Simulation summary

Nb16CuPt in Cmmm, +2.4% biaxial strain in the (010) plane | DFT (r2SCAN) | volume per atom: 17.8 A^3/atom
LiInGa₄Se₈ in P4̄2m | DFT (r2SCAN) | volume per atom: 25.4 A^3/atom
AgIn₄ in I4₁/a | DFT (PBEsol) | volume per atom: 23.9 A^3/atom
Pd₄PtSe in C2/m | MACE-MPA-0 (machine-learned potential) | volume per atom: 15.7 A^3/atom
CaAs₄ in P2₁/c | hybrid DFT (HSE06) | volume per atom: 27.3 A^3/atom
Ba₂AuP in R3m | DFT (PBEsol) | volume per atom: 34.8 A^3/atom
C2N4O4S3 in C2/c, at 4.5 GPa | rVV10 | volume per atom: 12.6 A^3/atom [expt.: C2N4O4S3 (C2/c) at ambient pressure: volume = 15.61 Å³/atom (293 K, diffraction)]
ScI₃ in P6₃/m, initial space group P63/m | r2SCAN+D3(BJ)+SOC | volume per atom: 41.9 A^3/atom
PbZn3S3Te in R3m | DFT (PBEsol) | volume per atom: 23.7 A^3/atom
Cd4Hf3SnO12 in P-1, +1.5% uniaxial strain along [001] | DFT (PBEsol) | volume per atom: 12.3 A^3/atom
Nb4TiC3 in P63/mmc, at 4 GPa | DFT (PBEsol) | volume per atom: 12.7 A^3/atom
Ga₆AlAsSb₆ in R3m, -1% (0001) biaxial strain | PET-OMAD-S (machine-learned potential) | volume per atom: 27.4 A^3/atom
HfTiNi₂Si₂ in R3m | TM | volume per atom: 14.8 A^3/atom
Al₄ZrTi₂O₁₂ in R3̄, uniaxially strained by -1.5% along [112̄0] | DFT (r2SCAN) | volume per atom: 9.7 A^3/atom
ScO₂ in C2/m, +1.2% (001) biaxial strain | hybrid DFT (HSE06) | volume per atom: 10.6 A^3/atom
CeNiSi in P6₃/mmc | r2SCAN+rVV10 | volume per atom: 18.4 A^3/atom
C13H16Ru in P-1 | rev-vdW-DF2 (remark: doubtful: the cell isn't fully relaxed) | volume per atom: 8.4 A^3/atom [expt.: volume = 8.54 Å³/atom (100 K, diffraction)]
Nb₃CAs in Cmcm | r2SCAN+SOC | volume per atom: 14.9 A^3/atom
LaAgSeSO₈ in P3m1, -1.2% (0001) biaxial strain | hybrid DFT (HSE06) | volume per atom: 15.8 A^3/atom
Zr4NiPdGe2Si2 in Cm | hybrid DFT (HSE06) | volume per atom: 16.8 A^3/atom
FeSn in C2/m, without spin polarization | DFT (PBEsol) | volume per atom: 15.9 A^3/atom [expt.: FeSn (P6/mmm): volume = 18.15 Å³/atom (diffraction)]
Hf₃TaS₂Te₅Se in Pm, -3% (010) biaxial strain | r2SCAN+D3(BJ) | volume per atom: 26.0 A^3/atom
Cr₈Ru in I4/mmm, +3% (001) biaxial strain | DFT (PBEsol) | volume per atom: 11.9 A^3/atom
Sc4CoPt3 in Pmm2 | MACE-MPA-0 (machine-learned potential) (remark: doubtful: it relaxed to a cell whose proportions differ from the given one's by over 8%) | volume per atom: 18.5 A^3/atom
C₆H₁₃ClN₂ in Cmc2₁ | r2SCAN+D3(BJ) | volume per atom: 8.0 A^3/atom [expt.: volume = 8.63 Å³/atom (295 K, diffraction)]
W3Cr3C2N4 in P3m1 | DFT (r2SCAN) | volume per atom: 9.6 A^3/atom
CsAlTe₂ in Immm, 8 GPa | DFT (PBEsol) | volume per atom: 29.7 A^3/atom
Mg₃Nb₆O₁₁ in P3̄m1, +0.75% (101̄0) biaxial strain | DFT (r2SCAN) | volume per atom: 11.9 A^3/atom [expt.: unstrained Mg3Nb6O11 (P-3m1): volume = 11.80 Å³/atom (diffraction)]
Sr3NiN2O in P4/mmm, +1.5% biaxial strain in the (001) plane | CHGNet 0.3.0 (machine-learned potential) | volume per atom: 18.7 A^3/atom
KMgBiI₆ in P312 | DFT (PBEsol) | volume per atom: 43.0 A^3/atom
BaAu₅ in P6/mmm | DFT (PBEsol) | volume per atom: 21.3 A^3/atom [expt.: volume = 21.23 Å³/atom (diffraction)]
In3As2Sb in P31m | PET-OMat-S+D3(BJ) (machine-learned potential) | volume per atom: 30.7 A^3/atom